Calculated properties

Task: estimate the DFT-PBE result for ordered MnS₀.₅Se₀.₅ [P6̄m2, #187] (uniaxial strain ε = +2% along [11̄00]).
Answer: net moment 0.00 μB per atom

Q: What does DFT-PBEsol give for Bi₂RuAlO₆ [R3, #146] (at the lattice parameters of Bi₂RuScO₆)?
A: The net moment is 0.10 μB per atom.

Task: estimate the vdW-DF-C09 result for Li₂CrF₆ [P4₂/mnm, #136].
Answer: net moment 0.22 μB per atom

Q: What does DFT-PBE give for Nb₄MnAs [P4/mcc, #124]?
A: The net moment is 0.00 μB per atom.

When CrGeTe3 (R-3) is measured, the net moment is 0.6 μB/atom (roughly, at 2 K, by SQUID magnetometry, on a single crystal).
Task: estimate the TASK result for CrGeTe₃ [R3̄, #148] (at the lattice parameters of CrSiTe₃).
Answer: net moment 0.60 μB per atom

Q: What does PBE+D3(BJ) give for CdCl2-type NiCl₂ ((0001) plane strained biaxially by -4.5%, remaining dimensions unchanged)?
A: The net moment is 0.67 μB per atom.

Q: What does DFT-PBE give for CoRuNi₂Si₄ [Pm, #6]?
A: The net moment is 0.03 μB per atom.

Q: What does DFT (r2SCAN) give for Cr₃Hf₂ZrN₆ [Amm2, #38] (+4.5% shear, axes [010] and [100])?
A: The net moment is 0.69 μB per atom.

Q: What does DFT-PBEsol give for FePtPdNi [P2/m, #10] (uniaxial strain ε = +3% along [100])?
A: The net moment is 1.10 μB per atom.

Task: estimate the DFT (r2SCAN) result for Bi₂FeAlO₆ [R3, #146] (under biaxial strain of +1% in the (0001) plane) (remark: not the ground state).
Answer: net moment 0.50 μB per atom

Q: What does DFT (r2SCAN) give for AgFeC2O6 [R-3] (-1% uniaxial strain along [0001]) (remark: not the ground state)?
A: The net moment is 0.50 μB per atom.

Task: estimate the DFT-PBE result for perovskite-type Mn₄C [Pm3̄m, #221] (under biaxial strain of -1% in the (111) plane) (remark: doubtful).
Answer: net moment 0.01 μB per atom

Q: What does DFT-PBEsol give for DyBi₂O₄Br [P4/mmm, #123]?
A: The net moment is 0.63 μB per atom.

Task: estimate the DFT-PBE result for Pt₂NiCu₃ [P3̄m1, #164] (under biaxial strain of -1% in the (0001) plane).
Answer: net moment 0.13 μB per atom

Task: estimate the DFT (LDA) result for MnZnSSe [Cm, #8].
Answer: net moment 0.00 μB per atom

Task: estimate the AM05 result for ordered Sr₀.₅Ca₀.₅RuO₃ [Amm2, #38].
Answer: net moment 0.00 μB per atom